Formula & Symmetry & System & Theory & Remark & Result & experiment \\
\hline
HfTe3 (hafnium tritelluride) & P21/m & - & r2SCAN+D3(BJ) & - & N(E) within ~0.4 eV of EF 0.294 states/eV per atom & - \\
BiCuIn2Sn & P3m1 & on the lattice of AuIn2SnBi & DFT-LDA & - & theoretical band-gap energy 0.0 eV & - \\
ordered In0.5Ga0.5Sb & P2/m & - & r²SCAN & - & mean atomic volume 27 Å^3/atom & - \\
GaHf2 & I4/mmm & - & N12 & - & lowest optical-branch frequency at the BZ center (negative for an imaginary mode) 139.7 cm⁻¹ & - \\
Nb3Rh2Pt & P4/mmm & - & GGA-PBEsol & without LO-TO splitting & highest Γ-point phonon frequency 222 cm⁻¹ & - \\
tI16-B2CO & - & - & GGA-PBEsol & - & lowest optical-branch frequency at the BZ center (negative for an imaginary mode) 393.2 cm⁻¹; direction-averaged optical dielectric constant 5.142; zero-frequency electronic refractive index (directional average) 2.268; optical birefringence (extraordinary minus ordinary) 0.014 & - \\
Ca3W2P6 & I4/mmm & - & MS0 & - & N(E) within ~0.4 eV of EF 0.490 states/eV per atom & - \\
GaInS2Te2Zn & P1 & - & PBE0 & - & theoretical lowest direct band-gap energy E_dir 2.589 eV & - \\
NaO2Rh & R3m & - & r²SCAN & - & mean atomic volume 11 Å^3/atom & NaO2Rh (R-3m): volume 10.75 Å³/atom (diffraction) \\
Au2PbSb2 & C2/m & - & HSE & - & mean atomic volume 25 Å^3/atom & - \\
Hf2Ge & I4/mcm & +1% uniaxial strain along [110], other dimensions held & GGA-PBEsol & - & lowest optical-branch frequency at the BZ center (negative for an imaginary mode) 92.00 cm⁻¹ & - \\
infinite-layer CuO2Sr & P4/mmm & +3.6% uniaxial strain along [110] & r²SCAN & - & electron-phonon coupling strength λ 0.182; electron mean free path (EMFP) at 300 K 14.66 nm & - \\
AgBiCaO4 & I-4 & - & GGA-PBEsol & - & electron effective mass 0.42 m0 & - \\
AuCd4 & I4/mmm & - & GGA-PBEsol & - & mean atomic volume 20 Å^3/atom & - \\
Au2AgSi & R-3m & - & DFT-LDA & - & mean atomic volume 16 Å^3/atom & - \\
titania-II & - & -0.5% biaxial strain in the (001) plane & MACE-MPA-0 (machine-learned potential) & - & E_strain 0.503 meV per atom; mean in-plane normal stress in the tension-positive convention -1.538 GPa & - \\
RhY & P63/mmc & - & optPBE-vdW & - & mean atomic volume 23 Å^3/atom & RhY (Pm-3m): volume 19.77 Å³/atom (diffraction) \\
Sc2SeTe2 & R-3m & - & HSE03 & - & theoretical lowest direct band-gap energy E_dir 1.585 eV & - \\
15R-zinc(II) sulfide & R3m & -3% uniaxial strain along [1-100] & PET-OMAD-S (machine-learned potential) & - & mean atomic volume 19 Å^3/atom & unstrained ZnS (15-layer polytype, R3m): volume 19.85 Å³/atom (diffraction) \\
Ga2Sb & P63/mmc & -1.2% uniaxial strain along [0001] & optB86b-vdW & - & mean atomic volume 22 Å^3/atom & - \\
BaSr2Ga & P4/mmm & - & GGA-PBEsol & - & lowest optical-branch frequency at the BZ center (negative for an imaginary mode) 39.24 cm⁻¹ & - \\
CaCs2H4 & I4/mmm & - & OFR2 & - & mean atomic volume 22 Å^3/atom & - \\
alpha-V2O5 & Pmmn & +1.5% biaxial strain in the (100) plane & MACE-MPA-0+D3(BJ) (machine-learned potential) & - & E_strain 1.897 meV per atom; mean in-plane normal stress in the tension-positive convention 1.466 GPa & - \\
CGaOY & R-3m & - & HSE & - & formation energy -1.5 eV per atom & - \\
Bi4Ga4HgSe & R3m & - & GGA-PBEsol & without LO-TO splitting & highest Γ-point phonon frequency 222 cm⁻¹ & - \\
ZnSc4Zr & P4/mmm & - & MACE-MPA-0 (machine-learned potential) & - & G_Hill 32.88 GPa; E_Hill 81.84 GPa; elastic stiffness constant C11 102.8 GPa; elastic stiffness constant C12 11.76 GPa; elastic stiffness constant C13 44.61 GPa; elastic stiffness constant C33 73.12 GPa & - \\
ordered CsSnCl2.5I0.5 & Amm2 & -1% biaxial strain in the (001) plane & mBEEF & - & E_strain 1.556 meV per atom; mean in-plane normal stress in the tension-positive convention -0.558 GPa & - \\
MoNi & Pmma & - & r²SCAN & - & lowest optical-branch frequency at the BZ center (negative for an imaginary mode) 61.59 cm⁻¹ & - \\
AgHfRuY & P4mm & - & DFT-LDA & - & formation energy -0.4 eV per atom & - \\
Br6GeRbSc & P312 & - & r²SCAN & - & maximum phonon frequency at Γ (simulation cell) 251.7 cm⁻¹ & - \\
LaOPZn & R-3m & - & GGA-PBEsol & - & formation energy -1.9 eV per atom & - \\
CdPtW & P4/nmm & -3% biaxial strain in the (001) plane & LAK & - & N(E) within ~0.2 eV of EF 0.371 states/eV per atom & - \\